DFT results

Task: estimate the PET-OMat-S (machine-learned potential) result for O₈Ta₃V [#65].
Answer: V/N 12.0 Å3/atom

Task: estimate the DFT-PBE result for C₅Fe₁₁Mo₆ [#12].
Answer: net magnetic moment μ 0.26 Bohr magnetons per atom

Q: What does PET-OMat-S (machine-learned potential) give for Al4In7GaN12 [P3m1]?
A: The bulk modulus B_0 is 140 GPa.

Task: estimate the GLLB-SC result for Hf3Si3N8 [Imm2] (remark: doubtful).
Answer: direction-averaged hole mass m_h (harmonic mean) 0.712 m_0

Q: What does Stillinger-Weber (force field) give for CdHgSe₃Zn [#44]?
A: The isotropic shear modulus μ (Hill approximation) is 25.11 GPa and the E_Hill is 65.63 GPa.

Q: What does DFT-PBEsol give for Ba2BiTaO6 [C2/m]?
A: The V/N is 15.7 Å3/atom.

Task: estimate the MS2 result for TiSn2SSe5 [P3m1] (+1.5% uniaxial strain along [11-20]).
Answer: theoretical band gap 0.33 eV

Q: What does HSE06@PBE give for NaO (sodium peroxide) [#71] (-3.6% equibiaxial strain in (010), other strain components zero)?
A: The theoretical band gap is 3.91 eV.

Task: estimate the GLLB-SC result for double perovskite BiCl₆Cs₂Cu (pressure: 8 GPa).
Answer: effective mass of electrons 0.38 m_0

Q: What does hybrid DFT (HSE06) give for ordered Cd₀.₅Hg₀.₅Te [#156] (pressure: 1 GPa)?
A: The theoretical min. direct gap is 0.524 eV.

Task: estimate the rev-vdW-DF2 result for Mo3ReS8 [Pmm2] (remark: doubtful: it includes the strain energy of another functional's geometry).
Answer: formation energy -0.89 eV/atom

Q: What does SCAN give for ordered Sn₀.₅Ge₀.₅S₀.₅Te₀.₅ [#160]?
A: The theoretical band gap is 0.46 eV.

Task: estimate the EAM (force field) result for Co₃Fe₂Pd₃ [#99].
Answer: bulk modulus B_0 181 GPa

Q: What does rev-vdW-DF2 give for rocksalt germanium monosulfide?
A: The density ρ is 4.392 g/cm³, the mean nearest-neighbour distance is 2.705 Å, the lattice parameter a is 5.410 Å and the minimum pair distance r_min around Ge sites is 2.705 Å.
In experiments on GeS (amorphous), the density is 3.31 g/cm³ (freshly precipitated powder).

Task: estimate the DFT (LDA) result for ordered W₀.₅Mo₀.₅S₁.₅Se₀.₅ [#156] (remark: doubtful: it includes the strain energy of another functional's geometry).
Answer: formation energy -0.96 eV/atom

Task: estimate the PBE+D3(BJ) result for MoS₂Se₂Ta [#156] (pressure: 1.5 GPa).
Answer: V/N 18.8 Å3/atom

Q: What does RPBE give for Nb4C3Hf [P63/mmc]?
A: The N(E) within ~0.4 eV of E_F is 0.555 states/eV per atom.

Task: estimate the DFT-PBEsol result for a nanosheet of ordered SnS₀.₅Se₀.₅.
Answer: softest optical mode frequency at q = 0 (negative if unstable) 45.91 cm⁻¹

Task: estimate the DFT (r2SCAN) result for Mo₃N₄Ti [#10].
Answer: formation energy -0.85 eV/atom

Q: What does DFT-PBE give for Cd₂IP [#156]?
A: The V/N is 33.9 Å3/atom.

Q: What does MACE-MPA-0 (machine-learned potential) give for Nb4CN3 [Fmm2]?
A: The V/N is 11.1 Å3/atom.

Q: What does PET-MAD-S 1.6 (machine-learned potential) give for Ba₂HfSe₆Sn [#123] (pressure: 2.5 GPa)?
A: The V/N is 27.8 Å3/atom.

Q: What does rev-vdW-DF2 give for CdSn2CuO4 [P4mm] (at 2 GPa)?
A: The lattice parameter a is 3.869 Å, the cell parameter along the c axis is 8.247 Å, the density ρ is 6.420 g/cm³, the mean nearest-neighbour distance is 2.128 Å, the shortest bond length from O to its first coordination sphere is 1.954 Å and the maximum first-shell O–neighbour separation r_max is 2.312 Å.

Q: What does GW (G0W0 from PBE) give for HO₂Sc [#36]?
A: The theoretical min. direct gap is 6.826 eV.

Q: What does MACE-MPA-0 (machine-learned potential) give for hcp ruthenium metal (pressure: 4 GPa)?
A: The V/N is 13.7 Å3/atom.
Experiment gives Ru (P63/mmc) at ambient pressure a volume of 13.55 Å³/atom (diffraction).

Task: estimate the PW91+SOC result for Sn2CSi [P3m1] (remark: doubtful: it includes the strain energy of another functional's geometry).
Answer: formation energy 0.69 eV/atom

Q: What does PW91 give for ordered Hf₀.₅Ti₀.₅Si₀.₅Ge₀.₅ [#25]?
A: The theoretical band gap is 0.00 eV.

Q: What does RPBE give for Cr₂LaO₆Y [#146] (pressure: 7.5 GPa)?
A: The net magnetic moment μ is 0.00 Bohr magnetons per atom.

Task: estimate the r2SCAN+SOC result for CSn₇ [#38].
Answer: N(E) within ~0.2 eV of E_F 0.232 states/eV per atom

Task: estimate the rSCAN result for ordered Ge₀.₅Si₀.₅O₂ [#82] (-3% isotropic strain within the (001) plane) (remark: doubtful: it includes the strain energy of another functional's geometry).
Answer: ΔE vs. the undeformed cell 3.979 meV/atom

Task: estimate the DFT (r2SCAN) result for ClCs₂F [#166].
Answer: lattice parameter a 4.538 Å, cell parameter along the c axis 22.92 Å, density ρ 3.903 g/cm³, mean nearest-neighbour distance 3.162 Å, shortest bond length from Cl to its first coordination sphere 3.431 Å and maximum first-shell Cl–neighbour separation r_max 3.431 Å

Task: estimate the DFT-PBE result for NiSi₄Ti₃ [#26] (+1% isotropic strain within the (001) plane).
Answer: N(E) within ~0.4 eV of E_F 0.568 states/eV per atom, ΔE vs. the undeformed cell 1.709 meV/atom and average of the two in-plane principal stresses (tension taken as positive) 1.934 GPa